First-principles data

With MACE-MPA-0 (machine-learned potential), we obtain for PuGe2 in C2/c, No. 15 a volume of 21.8 A^3/atom. In the lab, PuGe2 (I41/amd) shows a volume of 19.36 Å³/atom (diffraction).

With HSEsol, we obtain for FeZr4N2 in Cmcm, No. 63 (spins ferromagnetic) a calculated E_g of 0.00 eV.

With DFT-PBEsol, we obtain for VNiAs in Pnma (+1% uniaxial strain along [100]) a volume of 12.6 A^3/atom.

With GW (G0W0@r2SCAN), we obtain for Zn4Cd2S5Te in P3, No. 143 (on the lattice of Mg2Zn4S5Te) a calculated E_g of 2.97 eV.

Calculations on titanite-type CaGe2O5 in C2/c, No. 15 (at 4 GPa) with DFT-r2SCAN yield an electron effective mass of 0.36 m0.

With DFT-PBEsol, we obtain for Al4Ni2CoMn in P4/mmm, No. 123 a lowest optical phonon frequency at Γ (imaginary shown as negative) of 121.0 cm^-1.

With PET-OMAD-S (machine-learned potential), we obtain for PbRb2S2 in Ibam, No. 72 a lowest optical phonon frequency at Γ (imaginary shown as negative) of -41.44 cm^-1.

With DFT-r2SCAN, we obtain for In2Ir in Fddd, No. 70 (-2.25% uniaxial strain along [100], other dimensions held) a nearest-neighbor distance averaged over all atoms of 2.709 Å and a min. In–1NN distance of 2.690 Å.